Simulation summary

According to DFT-PBEsol, TaSbRh₆ (#123) (-3.6% uniaxial strain along [110], other dimensions held) has a mean density of states in a window of roughly ±0.2 eV centred on EF of 0.586 states/eV per atom, a strain-induced change in total energy of 31.52 meV/atom and an applied uniaxial stress (σ > 0 for tension) of -20.52 GPa.

At the LDA+U level, T′-phase lanthanum cuprate (remark: doubtful: the average over energy may be far from the value at the Fermi level itself, and can even change the other way) shows a mean density of states in a window of roughly ±0.2 eV centred on EF of 0.316 states/eV per atom.

According to vdW-DF2, Ti₂WB₂ (#127) has a mean density of states in a window of roughly ±0.2 eV centred on EF of 0.485 states/eV per atom.

According to DFT-PBEsol, AgCuPS₄ (#82) has a mean density of states in a window of roughly ±0.2 eV centred on EF of 0.659 states/eV per atom.

At the DFT (r2SCAN) level, Ga₄NP₂As (#156) shows a mean density of states in a window of roughly ±0.2 eV centred on EF of 0.046 states/eV per atom.

At the DFT (r2SCAN) level, ScZr₂In₃ (#65) (-1.2% biaxial strain in the (010) plane) shows a mean density of states in a window of roughly ±0.2 eV centred on EF of 0.731 states/eV per atom, a strain-induced change in total energy of 3.294 meV/atom and an average in-plane stress (tensile positive) of -1.942 GPa.

According to MS-PBEl, PdAu₃Ga₆ (#156) (at 16 GPa) has a mean density of states in a window of roughly ±0.2 eV centred on EF of 0.261 states/eV per atom.

According to DFT (r2SCAN), BaCo₂Ga₂ (#139) has a mean density of states in a window of roughly ±0.2 eV centred on EF of 0.457 states/eV per atom.

At the WC level, cubic perovskite barium metaplumbate shows a mean density of states in a window of roughly ±0.2 eV centred on EF of 0.432 states/eV per atom.

At the rVV10 level, Mn3Sn (P63/mmc) (at 2 GPa) shows a mean density of states in a window of roughly ±0.2 eV centred on EF of 0.895 states/eV per atom, a spin polarisation near the Fermi level of 8.24 %, a largest on-site spin moment of 1.683 Bohr magnetons, a spin-orbit-induced magnetic anisotropy energy (positive for an easy axis) of -0.061 meV/atom, an E_MCA/V (easy axis positive) of -0.711 MJ/m³ and an atomic orbital magnetic moment (most magnetic element) of 0.023 Bohr magnetons. When Mn3Sn (P63/mmc) at ambient pressure is measured, the ordered moment is 3 μB (for Mn, by neutron diffraction).

At the DFT (r2SCAN) level, copper(II) sulfide (CuS) (#160) shows a mean density of states in a window of roughly ±0.2 eV centred on EF of 0.790 states/eV per atom.

At the MS2 level, NiAs-type molybdenum mononitride (#194) shows a mean density of states in a window of roughly ±0.2 eV centred on EF of 0.460 states/eV per atom and a Fermi velocity averaged over the Fermi surface of 7.064 10⁵ m/s.

According to DFT (LDA), NiIrPt (#74) (at 4.5 GPa) has a mean density of states in a window of roughly ±0.2 eV centred on EF of 1.523 states/eV per atom.

At the LAK level, Pt₅Au (#65) shows a mean density of states in a window of roughly ±0.2 eV centred on EF of 1.248 states/eV per atom.

At the DFT (LDA) level, Fe2PtPdNi4 (P4/mmm) shows a mean density of states in a window of roughly ±0.2 eV centred on EF of 0.874 states/eV per atom, a spin polarisation near the Fermi level of -59.36 %, a largest on-site spin moment of 2.960 Bohr magnetons, a spin-orbit-induced magnetic anisotropy energy (positive for an easy axis) of -0.015 meV/atom, an E_MCA/V (easy axis positive) of -0.212 MJ/m³ and an atomic orbital magnetic moment (most magnetic element) of 0.078 Bohr magnetons.

At the vdW-DF-cx level, FeB-type MnB (Pnma) shows a mean density of states in a window of roughly ±0.2 eV centred on EF of 0.624 states/eV per atom, a spin polarisation near the Fermi level of 31.27 % and a largest on-site spin moment of 1.794 Bohr magnetons.

At the DFT (LDA) level, Zr₂IrNi₃Si₄ (#115) shows a mean density of states in a window of roughly ±0.2 eV centred on EF of 0.405 states/eV per atom.

At the DFT-PBEsol level, V₅Pd (#123) (+1.6% biaxial strain in the (001) plane) shows a mean density of states in a window of roughly ±0.2 eV centred on EF of 1.125 states/eV per atom, a strain-induced change in total energy of 5.741 meV/atom and an average in-plane stress (tensile positive) of 4.571 GPa.

According to WC, Pt₂Cu₂Al (#166) has a mean density of states in a window of roughly ±0.2 eV centred on EF of 0.577 states/eV per atom.

At the WC level, Cd2SeTe (Pmmn) shows a mean density of states in a window of roughly ±0.2 eV centred on EF of 0.346 states/eV per atom.

At the hybrid DFT (HSE06) level, AlB2-type titanium diboride (+2.25% shear strain between [1-100] and [11-20]) shows a mean density of states in a window of roughly ±0.2 eV centred on EF of 0.098 states/eV per atom, a strain-induced change in total energy of 4.249 meV/atom and a tangential stress of 7.246 GPa.

According to HSEsol, GdCu2 (Imma) (+1.5% biaxial strain in the (001) plane) has a mean density of states in a window of roughly ±0.2 eV centred on EF of 0.532 states/eV per atom, a spin polarisation near the Fermi level of 7.72 % and a largest on-site spin moment of 7.181 Bohr magnetons.

According to DFT-PBEsol, MoMn₂Ga (#225) has a mean density of states in a window of roughly ±0.2 eV centred on EF of 0.825 states/eV per atom, a Fermi velocity averaged over the Fermi surface of 2.222 10⁵ m/s, a spin polarisation near the Fermi level of -72.45 %, a G_Hill of 103.7 GPa, an E_VRH of 273.2 GPa and a C11 of 348.1 GPa.

At the OFR2 level, SrMgPd₂Si₂ (#164) shows a mean density of states in a window of roughly ±0.2 eV centred on EF of 0.409 states/eV per atom.